Compound  Symmetry  Functional  Remark  Total magnetic moment per atom [Bohr magnetons per atom]  lab value
TlLaP2S6  P2_1/c  HSEsol  -  0.00  -
Cu3SbTe4  I-42m  DFT-r2SCAN  -  0.00  -
intermetallic SrAuGa  Pnma  r2SCAN+rVV10  -  0.00  -
silver oxide Ag3O  P-31m  DFT-r2SCAN  -  0.00  -
intermetallic W2CuAl5  P4/mmm  DFT-PBEsol  -  0.00  -
hexagonal Bi2Ge2Te5  P-3m1  r2SCAN+rVV10  -  0.00  -
CoMnSb2O6  C2/c  r2SCAN+U  -  0.00  -
chalcopyrite CuGaS2  -  DFT-r2SCAN  -  0.00  -
molybdenum oxide Mo2O3  R-3c  DFT-HSE06  -  0.00  -
intermetallic CaAu4Zn2  I4/mmm  DFT-r2SCAN  -  0.00  -
copper tin antimonide Cu48Sn15Sb  Fmm2  DFT-r2SCAN  -  0.00  -
lithium silver aluminum oxide LiAg7Al8O16  P1  r2SCANh  -  0.00  -
Ga4AsP3  P-43m  DFT-r2SCAN  -  0.00  -
LiCu15Ga16Te16S16  P1  r2SCANh  -  0.00  -
erbium antimonide Er4Sb3  I-43d  r2SCAN+rVV10  4f moments left out  0.00  -
Zn17CrW18N36  C2/m  DFT-r2SCAN  the magnetic order is undecided  0.06  -
intermetallic CoPd  P4/mmm  DFT-r2SCAN  -  1.19  CoPd (alloy, Fm-3m): saturation moment per atom 1.165 μB (magnetic induction)
Rb3Tl3Bi2  Cmcm  r2SCAN+rVV10  -  0.00  -
palladium silicide Pd8Si  I4/mmm  DFT-r2SCAN  -  0.00  -
cadmium zinc sulfide CdZn4S5  P6_3mc  DFT-r2SCAN  -  0.00  -
platinum germanide Pt3Ge  I4/mcm  DFT-r2SCAN  -  0.00  -
lanthanum plutonium oxide La2PuO6  Immm  DFT-r2SCAN  the magnetic order is undecided  0.22  -
intermetallic Ti3Al7  C2/m  DFT-r2SCAN  -  0.00  -
Sr6CdHf(BO3)6  R-3  DFT-r2SCAN  -  0.00  -
Zn31SnO16Se16  C2  r2SCANh  -  0.00  -
barium magnesium fluoride BaMg2F6  Pnma  DFT-r2SCAN  -  0.00  -
K2SrTa2O7  I4/mmm  r2SCAN+rVV10  -  0.00  -
calcium magnesium antimonide CaMgSb2  Pnma  r2SCAN+rVV10  -  0.00  -
Ca23ZnTi4O32  Cmmm  r2SCANh  -  0.00  -
cesium neodymium sulfide CsNdS2  R-3m  r2SCAN+rVV10  4f moments left out  0.00  -
monoclinic AlNbO4  C2/m  DFT-r2SCAN  -  0.00  -
calcium tin arsenide Ca5Sn2As6  Pbam  r2SCAN+rVV10  -  0.00  -